Calculations on Ni$_2$ZnGe [Fm$\bar{3}$m, No. 225] with r2SCAN yield a formation energy of -0.2 eV per atom.
With G0W0@r2SCAN, we obtain for TlYS4 [I4/mcm] a G0W0 Fermi surface complexity factor for electrons of 8.3, a smallest principal electron effective mass (G₀W₀) of 0.39 mₑ, an electron effective mass m* from one-shot GW along the axis of largest mass of 1.91 mₑ, an assured electron complexity factor (G0W0) of 8.3 and an assured m*$_{DOS}$,e (G₀W₀) of 2.19 mₑ.
With r2SCAN+rVV10, we obtain for Ge$_4$S$_5$ [P$\bar{3}$m1, No. 164] a net spin moment of 0.0 Bohr magnetons per atom.
With r2SCAN, we obtain for Al$_2$CN [Pm, No. 6] a calculated density of 2.94 g/cm^3, an E$_{hull}$ (compound itself excluded from the hull) of 407 meV atom⁻¹, a cohesive energy per atom of 5.40 eV per atom and a DOS at the Fermi level of 0.11 per eV per atom.
Calculations on the (210) surface plane of LaIrSb$_3$ [Pbcm, No. 57] with r2SCAN yield a surface energy of 0.9 J m⁻².
Calculations on CuHg$_2$AlTe$_4$ [I$\bar{4}$2m, No. 121] (temperature: 600, bands: hse06, carriers: holes, doping: 19) with derived from AMSET without the carriers' screening of phonons (r2SCAN's bands fitted to HSE06's, with spin-orbit coupling), and from the phonons' Boltzmann equation (r2SCAN) yield a peak p-type ZT at 600 K with the lattice thermal conductivity scaled from 300 K of 0.63.
Calculations on ZnGaON [R3m] (temperature: 300) with Boltzmann equation in r2SCAN yield an average lattice thermal conductivity at 300 K (r2SCAN) of 58.5 W m⁻¹ K⁻¹, a lowest principal lattice thermal conductivity at 300 K from the phonon Boltzmann equation with r2SCAN force constants of 54.56 W m⁻¹ K⁻¹, a κ$_{ph}$ anisotropy ratio (max/min, 300 K, r2SCAN-BTE) of 1.11, a mean relative spectral width of the phonon modes at 300 K from Boltzmann transport theory at the r²SCAN level of 0.80 % and a relative coherence contribution to the lattice thermal conductivity at 300 K (BTE, r2SCAN) of 0.00 %.
With r2SCAN, we obtain for Zn$_4$BeO$_5$ [I$\bar{4}$, No. 82] a bulk elastic modulus of 162 GPa.
With r2SCAN, we obtain for Ge$_3$Te$_4$ [R$\bar{3}$m, No. 166] an RMS Fermi velocity v$_F$,rms of 5.62 10⁵ m/s, a plasma frequency ω$_p$ along a of 4.41 eV, an ω$_p$,b of 4.41 eV and a Drude plasma frequency for E ∥ c of 3.96 eV.
With r2SCAN, we obtain for the (001) surface plane of Ca$_3$Sc$_4$O$_8$ [C2/m, No. 12] a vacuum work function of 3.1 eV.
With HSE06, we obtain for Li$_4$Ni$_3$Ti$_2$O$_9$ [C2/m, No. 12] a calculated bandgap energy of 3.7 eV.
Calculations on Na$_2$ZnSnSe$_4$ [I$\bar{4}$2m, No. 121] with r2SCAN yield a calculated density of 4.66 g/cm^3, an E$_{hull}$ (compound itself excluded from the hull) of 39 meV atom⁻¹ and a cohesive energy per atom of 3.00 eV per atom.
Calculations on GeP [R3m, No. 160] with r2SCAN yield a calculated bandgap energy of 0.4 eV. In the lab, GeP (C2/m) shows a band gap of 0.9 eV.
With r2SCAN, we obtain for Re$_2$IrB$_6$ [Cmcm, No. 63] a calculated density of 12.75 g/cm^3, an E$_{hull}$ (compound itself excluded from the hull) of 9 meV atom⁻¹, a cohesive energy per atom of 6.95 eV per atom and a DOS at the Fermi level of 0.23 per eV per atom.
With r2SCAN+rVV10, we obtain for PbBi$_3$Sb$_6$ [R3m, No. 160] an atomic volume of 32 Å^3/atom.
Calculations on ZrBeSi [P6$_3$/mmc, No. 194] with phonons alone in r2SCAN, at 300 K yield a r2SCAN electron mean free path at 300 K of 30.8 nm.